Q: What does HSE03 give for cubic cadmium telluride?
A: The theoretical bandgap is 1.36 eV.
In experiments on it, the band gap is 1.44 eV (cubic, direct).

Q: What does r2SCAN give for Ru₃Mo (space group P6₃/mmc) (+3% biaxial strain parallel to (0001), zero out-of-plane strain) (remark: doubtful)?
A: The E(ε) − E(0) is 53.57 meV per atom.

Task: estimate the LDA result for a sheet of manganese(III) chloride.
Answer: net magnetic moment μ 1.00 μB/atom

Q: What does PET-OMat-S (machine-learned potential) give for ordered Sn₀.₂₅Ge₀.₆₂₅Si₀.₁₂₅ (space group P3m1)?
A: The E_f is 0.08 eV atom⁻¹.

Q: What does SevenNet-0 (machine-learned potential) give for Ge₂ZrSiO₆ (space group Pmm2) (remark: without LO-TO splitting)?
A: The top zone-centre optical mode is 1001 cm-1.

Task: estimate the PBE result for GeBiSbTe₄ (space group C2/m) (+2% biaxial strain parallel to (001), zero out-of-plane strain).
Answer: theoretical bandgap 0.00 eV
In the lab, unstrained GeBiSbTe4 (trigonal, R-3m) shows a band gap of 0.2 eV.

Q: What does PBE give for TaNBr (space group Cmmm) (P = 8 GPa)?
A: The average DOS within approximately ±0.2 eV of the Fermi level is 0.386 states/eV per atom.

Q: What does PW91 give for a sheet of boron phosphide (remark: without LO-TO splitting)?
A: The top zone-centre optical mode is 959 cm-1.

Task: estimate the PBE result for pyrochlore lead pyrotantalate.
Answer: lattice parameter a 10.81 angstrom, density ρ 9.340 g/cm³, mean NN distance 2.105 angstrom, min. O–1NN distance 2.017 angstrom and distance from O to its farthest first-shell neighbor 2.341 angstrom

Task: estimate the PBE+D3(BJ) result for ordered Hf₀.₇₅Zr₀.₂₅Se₂ (space group C2/m) (ε_biax = +2% in the (100) plane).
Answer: atomic volume 25.0 Å³ per atom

Q: What does PBE give for ordered Na₀.₅Li₀.₅C (space group Imm2) (+3% biaxial strain parallel to (010), zero out-of-plane strain)?
A: The wavenumber of the lowest-lying optical phonon at the Brillouin zone centre (negative if imaginary) is 167.3 cm-1.

Task: estimate the PBE result for ZnSnS2 (space group P4mm) (remark: doubtful).
Answer: average DOS within approximately ±0.2 eV of the Fermi level 0.162 states/eV per atom

Q: What does GLLB-SC give for hafnium tetrachloride (space group P2/c) (+0.5% strain applied along the [001] axis) (remark: doubtful)?
A: The hole conductivity effective mass (directional harmonic mean) is 1.808 mₑ.

Task: estimate the PBEsol result for HfSiC2 (space group R3m) (+1.5% uniaxial strain along [1-100], other dimensions held) (remark: doubtful).
Answer: conduction-band effective mass 0.47 mₑ

Q: What does GFN1-xTB (tight binding) give for Ge3Si5 (space group P3m1)?
A: The wavenumber of the lowest-lying optical phonon at the Brillouin zone centre (negative if imaginary) is 53.67 cm-1.

Q: What does LDA give for InGa5N2As4 (space group Pm)?
A: The average DOS within approximately ±0.4 eV of the Fermi level is 0.108 states/eV per atom.

Task: estimate the revPBE result for SnCuBaS₄ (space group I4mm).
Answer: average DOS within approximately ±0.2 eV of the Fermi level 0.771 states/eV per atom

Q: What does PBEsol give for SrAg5 (space group P6/mmm)?
A: The average DOS within approximately ±0.2 eV of the Fermi level is 0.408 states/eV per atom, the free-carrier plasma energy averaged over all directions is 6.452 eV, the ab-plane unscreened plasma frequency is 5.496 eV, the ωp ∥ c is 8.030 eV, the direction-averaged ρλ is 11.36 10⁻¹⁶ Ω m² and the basal-plane ρλ is 14.35 10⁻¹⁶ Ω m².

Q: What does HSE06@PBE give for cadmium fluoride (space group P4₂/mnm) (P = 2.5 GPa)?
A: The theoretical Eg^dir is 4.819 eV.
Experimentally, CdF2 (Fm-3m) at ambient pressure has a smallest direct gap of 8.4 eV.

Q: What does PBE give for NaCl-type silver fluoride?
A: The density ρ is 6.684 g/cm³, the mean NN distance is 2.507 angstrom, the lattice parameter a is 5.014 angstrom and the ⟨dNN⟩ (Ag site, 6-fold coordination) is 2.507 angstrom.
In the lab, it shows a density of 7.076 g/cm³ (rock salt (B1)) and a = 4.92 Å (cF8).

Task: estimate the HSE06@PBE result for Ga₆In₂Se₅S₃ (space group P3m1) (P = 0.5 GPa).
Answer: theoretical Eg^dir 1.467 eV

Task: estimate the Stillinger-Weber (force field) result for CdZnS2 (space group R3m) (-2% biaxial strain in the (0001) plane).
Answer: atomic volume 21.6 Å³ per atom

Q: What does LDA give for ZrPCl (space group P3m1) (-1.2% biaxial strain in the (0001) plane)?
A: The wavenumber of the lowest-lying optical phonon at the Brillouin zone centre (negative if imaginary) is 145.7 cm-1.

Task: estimate the PBE result for B₃Al₂P₅ (space group C2).
Answer: theoretical Eg^dir 1.661 eV